Calculated properties

When BiInSe in P3m1 (+1.6% biaxial strain in the (0001) plane) is calculated with PBE+D3(BJ), the average DOS within approximately ±0.4 eV of the Fermi level is 0.527 states/eV per atom.
When MoTiN₂ in P-3m1 is calculated with DFT (PBE), the Fermi-surface average of v_F is 3.710 10⁵ m/s.
We ran DFT (PBEsol) on ordered Cs₀.₅Li₀.₅TaO₃ in Fm-3m and found that its average electron effective mass is 0.39 mₑ.
When HfGeO4 in Cmmm (-3% biaxial strain in the (001) plane) is calculated with DFT-LDA, the strain energy E_s is 28.07 meV/atom and the average in-plane stress (tensile positive) is -14.09 GPa.
We ran DFT (PBEsol) on Sr2TiPbO6 in P4/mmm (at 5 GPa) and found that its theoretical minimum direct energy gap is 2.086 eV.
When alpha-cesium lead iodide in Pm-3m (at 2 GPa) is calculated with DFT (PBE) (remark: without LO-TO splitting), the top zone-centre optical mode is 102 1/cm.
We ran DFT (PBE) on Al₃As₂Sb in P3m1 and found that its single-crystal elastic constant C13 is 30.07 GPa, its single-crystal elastic constant C33 is 121.7 GPa, its single-crystal elastic constant C44 is 30.85 GPa, its Hill-averaged Poisson ratio is 0.254, its empirical-model Hv is 5.287 GPa and its v_L (polycrystal) is 5.288 km s⁻¹.
When Ge2As2Te5 in P-3m1 (+1.5% uniaxial strain along [11-20]) is calculated with rev-vdW-DF2, the atomic volume is 27.8 A^3/atom.
We ran PET-OMat-S+D3(BJ) (machine-learned potential) on Sn₂Y₂O₅Se₂ in I4/mmm (at 4 GPa) and found that its atomic volume is 16.5 A^3/atom.
We ran PBE+rVV10L on Ni₅IrFe₂ in I4/mmm (at 8 GPa) and found that its magnetic moment is 1.16 μ_B/atom.
We ran r2SCAN meta-GGA on Pd₅La in P6/mmm (+3% biaxial strain in the (0001) plane) and found that its average DOS within approximately ±0.2 eV of the Fermi level is 0.787 states/eV per atom, its strain energy E_s is 19.62 meV/atom and its average in-plane stress (tensile positive) is 5.286 GPa.
We ran PET-OMat-S (machine-learned potential) on FePt in C2/m and found that its formation energy per atom is -0.19 eV atom⁻¹. When FePt (P4/mmm) is measured, the formation enthalpy is -46 kJ/mol (high-temperature direct synthesis calorimetry).
We ran r2SCAN meta-GGA on Ti₃C₂Si MAX phase (-0.5% uniaxial strain along [1-100]) and found that its average DOS within approximately ±0.4 eV of the Fermi level is 0.302 states/eV per atom, its strain energy E_s is 0.352 meV/atom and its σ (uniaxial, tension positive) is -1.738 GPa.
When Ni₆FeMn in P4/mmm (+1.5% biaxial strain in the (001) plane, other dimensions held) is calculated with MEAM (force field), the strain energy E_s is 6.040 meV/atom and the average in-plane stress (tensile positive) is 5.515 GPa.